{"formula": "rhombohedral BaSn(BO3)2", "sg": "R-3", "xc": "r2SCAN meta-GGA", "volume [Å³/atom]": 12.9}
{"formula": "orthorhombic LiCaP", "sg": "Pnma", "xc": "HSE06+D3", "volume [Å³/atom]": 17.6}
{"formula": "orthorhombic NaBeTaO4", "sg": "Pnma", "xc": "DFT (PBEsol)", "volume [Å³/atom]": 11.9}
{"formula": "monoclinic Rb2TeO3 (rubidium tellurite)", "sg": "P2_1/c", "xc": "r2SCAN meta-GGA", "volume [Å³/atom]": 22.4, "experimental value": "Rb2TeO3 (C2/m): volume 22.73 Å³/atom (diffraction)"}
{"formula": "cubic GdIrH6", "sg": "F-43m", "xc": "HSE06 hybrid DFT", "volume [Å³/atom]": 10.4}
{"formula": "tetragonal YTa2H6", "sg": "I4/mmm", "xc": "DFT (PBEsol)", "volume [Å³/atom]": 8.6}
{"formula": "tetragonal Sr2MgWO6 (strontium magnesium tungstate)", "sg": "I4/m", "xc": "r2SCAN meta-GGA", "volume [Å³/atom]": 12.4}
{"formula": "orthorhombic RbTlI6", "sg": "Pmn2_1", "xc": "r2SCAN+rVV10", "volume [Å³/atom]": 41.1}
{"formula": "orthorhombic NaBP2O7", "sg": "Pcca", "xc": "r2SCAN meta-GGA", "volume [Å³/atom]": 14.1}
{"formula": "tetragonal LiScHf2N4", "sg": "I-4m2", "xc": "r2SCAN meta-GGA", "volume [Å³/atom]": 11.2}
{"formula": "hexagonal LiCuGa", "sg": "P6_3/mmc", "xc": "r2SCAN meta-GGA", "volume [Å³/atom]": 13.5}
{"formula": "trigonal SnS2 (stannic sulfide)", "sg": "P-31c", "xc": "r2SCAN+rVV10", "volume [Å³/atom]": 24.4}
{"formula": "rhombohedral MgSn2P2", "sg": "R-3m", "xc": "HSE06+D3", "volume [Å³/atom]": 21.0}
{"formula": "rhombohedral Tl3(HPO3)(OH)", "sg": "R3", "xc": "r2SCAN+rVV10", "volume [Å³/atom]": 16.8}
{"formula": "Ir5Zn2B2As", "sg": "P4/mbm", "xc": "r2SCAN meta-GGA", "volume [Å³/atom]": 12.8}
{"formula": "monoclinic CaMg2Ga2N4", "sg": "Cm", "xc": "r2SCAN meta-GGA", "volume [Å³/atom]": 12.5}
{"formula": "HfMo8Ga", "sg": "R-3m", "xc": "r2SCAN meta-GGA", "volume [Å³/atom]": 15.9}
{"formula": "YIn7P8", "sg": "F-43m", "xc": "r2SCAN meta-GGA", "volume [Å³/atom]": 26.5}
{"formula": "tetragonal LaCdInGa2", "sg": "I-4m2", "xc": "r2SCAN meta-GGA", "volume [Å³/atom]": 22.9}
{"formula": "rhombohedral Mg2Ti3B2O4", "sg": "R-3m", "xc": "HSE06 hybrid DFT", "volume [Å³/atom]": 9.3}
{"formula": "orthorhombic Cu3VSe2S2", "sg": "Cmm2", "xc": "r2SCAN meta-GGA", "volume [Å³/atom]": 20.6}
{"formula": "rhombohedral ScIn(BO3)2", "sg": "R-3", "xc": "r2SCAN meta-GGA", "volume [Å³/atom]": 10.2}
{"formula": "Hg3TaOF5", "sg": "P1", "xc": "r2SCAN+rVV10", "volume [Å³/atom]": 19.4}
{"formula": "LuTeI", "sg": "P3m1", "xc": "r2SCAN+rVV10", "volume [Å³/atom]": 35.9}